rutile GeO2 (space group P42/mnm) / DFT (r2SCAN) (remark: doubtful: it includes the strain energy of another functional's geometry) / energy relative to the P6222 structure -169.5 meV/atom
Pt4GeSi (space group Pmn21) / DFT-PBEsol / volume 14.9 Å³ per atom
orthorhombic GeS (space group Cmcm) / HSE06@PBE (remark: doubtful) / calculated smallest direct gap 1.457 eV; vs lab value: GeS (Pnma): smallest direct gap = 1.59 eV (single crystal, 295 K, photoreflectance)
rhombohedral FeVO3 (space group R3c) / DFT-PBEsol (remark: doubtful: the average over energy may be far from the value at the Fermi level itself, and can even change the other way) / density of states within about 0.2 eV of the Fermi level 0.535 states/eV per atom
orthorhombic TaCrN2 (space group Pmm2) / RPBE / magnetic moment 0.10 μB per atom
trigonal SnPb2Si3Ge6 (space group P31m), (0001) plane strained biaxially by -1.6% / DFT-PBEsol / volume 24.9 Å³ per atom
Cu2Mn2AsSb (space group P21/m), -4.5% uniaxial strain along [100], other dimensions held / SevenNet-0 (machine-learned potential) / energy relative to the unstrained cell 14.12 meV/atom / uniaxial stress, positive in tension -7.154 GPa
hawleyite (CdS), -1% [111] uniaxial strain / DFT-PBE / volume 25.8 Å³ per atom; vs lab value: unstrained CdS (F-43m): volume = 24.81 Å³/atom (diffraction)
monoclinic Mo4S5Se3 (space group Pm), (001) plane strained biaxially by -2.4% / PBE+D3(BJ) / longest distance from S to its first shell of neighbours 2.391 Å / strain normal to the (001) plane 0.935 %
wurtzite CdSe, (0001) plane strained biaxially by -0.8% / DFT-PBEsol / volume 28.0 Å³ per atom; vs lab value: unstrained CdSe (P63mc): volume = 28.05 Å³/atom (diffraction)
tetragonal Pb2BiNbO6 (space group P4/mmm) / DFT (LDA) / density of states at the Fermi level 0.217 states/eV per atom
rhombohedral LiHTa2O6 (space group R3), P = 10 GPa / MACE-MPA-0 (machine-learned potential) / volume 9.4 Å³ per atom
orthorhombic Ba2ZnSb2 (space group Ibam), (001) plane strained biaxially by +0.5% / DFT-PBEsol / volume 34.9 Å³ per atom; vs lab value: unstrained Ba2ZnSb2 (Ibam): volume = 35.37 Å³/atom (200 K, diffraction)
hexagonal LaYBr3Cl3 (space group P-6), (0001) plane strained biaxially by +1.5% / DFT-PBE (remark: doubtful) / hole mass (harmonic mean over directions) 1.045 m_e
Y5LuTa2O14 (space group C2/m) / DFT-PBEsol / calculated smallest direct gap 3.469 eV
hexagonal Li6CuAl (space group P-6m2) / DFT (r2SCAN) / lattice constant c 4.679 Å / density 1.693 g/cm³
orthorhombic Pb3GeSn2 (space group Imm2) / MS2 / volume 35.6 Å³ per atom
monoclinic Pt5CoSi2Ge (space group Pm), (001) plane strained biaxially by +1% / MACE-MPA-0 (machine-learned potential) / volume 14.7 Å³ per atom
cubic ZrSi (space group F-43m) / PET-MAD-S 1.6 (machine-learned potential) / volume 27.4 Å³ per atom; vs lab value: ZrSi (Cmcm): volume = 17.49 Å³/atom (diffraction)
orthorhombic HfZr2TiS8 (space group Pmm2) / DFT-PBEsol / density 4.895 g/cm³ / mean distance to the nearest neighbour 2.565 Å / lattice constant a 4.605 Å / lattice constant b 6.176 Å / lattice constant c 7.935 Å / mean distance from the S site to its 10 nearest neighbours 2.897 Å
hexagonal HgZnS2 (space group P63mc) / DFT (r2SCAN) / electron effective mass 0.11 electron masses
tetragonal SrAgNiP2 (space group I-4m2) / DFT-PBE / calculated band gap 0.00 eV
cubic Ta3Co20B6 (space group Fm-3m) / DFT-PBE / volume 10.1 Å³ per atom
hexagonal WMo2C3 (space group P-6m2) / SevenNet-l3i5 (machine-learned potential) / formation energy -0.20 eV per atom